{"formula": "BaZn2As2", "sg": "Pnma", "xc": "DFT-LDA", "volume per atom [A^3/atom]": 22, "observed": "volume 23.19 Å³/atom (diffraction)"}
{"formula": "cubic CsPbBr3", "sg": "Pm-3m", "xc": "PET-OMat-S (machine-learned potential)", "volume per atom [A^3/atom]": 43, "observed": "volume 40.45 Å³/atom (diffraction)"}
{"formula": "forsterite (Mg2O4Si)", "sg": "Pnma, no. 62", "case": "under uniaxial strain of +1.5% in the [100] direction", "xc": "rigid-ion Morse (force field)", "volume per atom [A^3/atom]": 11, "observed": "unstrained Mg2O4Si (Pnma): volume 10.33 Å³/atom (298 K, diffraction)"}
{"formula": "Ge4SSe2Te", "sg": "Pm, no. 6", "xc": "rVV10", "volume per atom [A^3/atom]": 26}
{"formula": "Cl4K2Pd", "sg": "P4/mmm, no. 123", "xc": "GGA-PBEsol", "volume per atom [A^3/atom]": 29, "observed": "volume 28.77 Å³/atom (diffraction)"}
{"formula": "GeO6Si2", "sg": "C2, no. 5", "xc": "GGA-PBE", "volume per atom [A^3/atom]": 14}
{"formula": "LaRh5", "sg": "P6/mmm, no. 191", "xc": "GGA-PBEsol", "volume per atom [A^3/atom]": 17}
{"formula": "hcp Sc", "sg": "P6_3/mmc, no. 194", "xc": "GGA-PBEsol", "volume per atom [A^3/atom]": 24, "observed": "volume 24.97 Å³/atom (diffraction)"}
{"formula": "WC-type VN", "sg": "P-6m2", "xc": "r²SCAN", "volume per atom [A^3/atom]": 9, "observed": "VN (Fm-3m): volume 8.77 Å³/atom (diffraction)"}
{"formula": "ZrAgZnC2", "sg": "I-4m2", "case": "-2.4% biaxial strain in the (001) plane", "xc": "revPBE", "volume per atom [A^3/atom]": 19}
{"formula": "AgNiSn2", "sg": "P-3m1, no. 164", "xc": "GGA-PBE", "volume per atom [A^3/atom]": 20}
{"formula": "AlGaIn2S6", "sg": "P-6m2, no. 187", "case": "pressurized to 1 GPa", "xc": "PET-OMAD-S (machine-learned potential)", "volume per atom [A^3/atom]": 20}
{"formula": "Co3NiSi8", "sg": "C2/m", "case": "-1% biaxial strain in the (001) plane", "xc": "GGA-PBE", "volume per atom [A^3/atom]": 13}
{"formula": "ScSi2Yb", "sg": "Amm2, no. 38", "case": "(100) in-plane biaxial strain of +0.75%", "xc": "MACE-MPA-0 (machine-learned potential)", "volume per atom [A^3/atom]": 20}
{"formula": "Cu5Ir", "sg": "C2/m, no. 12", "xc": "GGA-PBEsol", "volume per atom [A^3/atom]": 12}
{"formula": "O6PbSrTa2", "sg": "P4/mmm, no. 123", "case": "(110) in-plane biaxial strain of +0.75%", "xc": "PET-OMAD-S (machine-learned potential)", "volume per atom [A^3/atom]": 13}
{"formula": "double perovskite GaO6Sr2Ta", "sg": "Fm-3m, no. 225", "case": "(110) in-plane biaxial strain of +2%", "xc": "GGA-PBEsol", "volume per atom [A^3/atom]": 13, "observed": "unstrained GaO6Sr2Ta (I4/m): volume 12.27 Å³/atom (298 K, diffraction)"}
{"formula": "InTe", "sg": "Pm-3m", "xc": "GGA-PBE", "volume per atom [A^3/atom]": 29, "observed": "InTe (Fm-3m): volume 29.22 Å³/atom (diffraction)"}
{"formula": "N3NbTa2", "sg": "P-6, no. 174", "case": "(10-10) in-plane biaxial strain of -1%", "xc": "GGA-PBE", "volume per atom [A^3/atom]": 11}
{"formula": "MgSe7Zn6", "sg": "R3m, no. 160", "case": "(0001) in-plane biaxial strain of +1.6%", "xc": "PET-MAD-S 1.6+D3(BJ) (machine-learned potential)", "volume per atom [A^3/atom]": 23}
{"formula": "NiO3Sc", "sg": "P4mm, no. 99", "case": "pressurized to 4.5 GPa", "xc": "SevenNet-l3i5 (machine-learned potential)", "volume per atom [A^3/atom]": 10}
{"formula": "MgNiO2", "sg": "R-3m", "xc": "r²SCAN", "volume per atom [A^3/atom]": 9}
{"formula": "ordered Si0.25Ge0.75", "sg": "P-6m2, no. 187", "case": "under uniaxial strain of +1% in the [1-100] direction", "xc": "MACE-MPA-0 (machine-learned potential)", "volume per atom [A^3/atom]": 23}
{"formula": "Ba3O9TaTi2", "sg": "P4/mmm, no. 123", "xc": "SevenNet-0 (machine-learned potential)", "volume per atom [A^3/atom]": 14}
{"formula": "ordered W0.5Mo0.5", "sg": "Cmmm, no. 65", "case": "(001) in-plane biaxial strain of -3%", "xc": "GGA-PBEsol", "volume per atom [A^3/atom]": 15}
{"formula": "GaBN2", "sg": "P-62m", "xc": "r²SCAN+rVV10", "volume per atom [A^3/atom]": 11}
{"formula": "Cl6Cs2Ge", "sg": "Fm-3m, no. 225", "xc": "GGA-PBEsol", "volume per atom [A^3/atom]": 30, "observed": "volume 29.56 Å³/atom (diffraction)"}
{"formula": "LaBi2", "sg": "Cmce", "case": "+1% biaxial strain in the (010) plane", "xc": "PET-OMat-S (machine-learned potential)", "volume per atom [A^3/atom]": 34}
{"formula": "monoclinic InSe", "xc": "PBE+D3(BJ)", "volume per atom [A^3/atom]": 26}
{"formula": "Hf2CrN3", "sg": "P-3m1", "xc": "PET-OMat-S (machine-learned potential)", "volume per atom [A^3/atom]": 11}
{"formula": "GeHf2O6", "sg": "Immm, no. 71", "xc": "r²SCAN", "volume per atom [A^3/atom]": 10}
{"formula": "CdMg3O6Zn2", "sg": "Cm, no. 8", "xc": "GGA-PBEsol", "volume per atom [A^3/atom]": 13}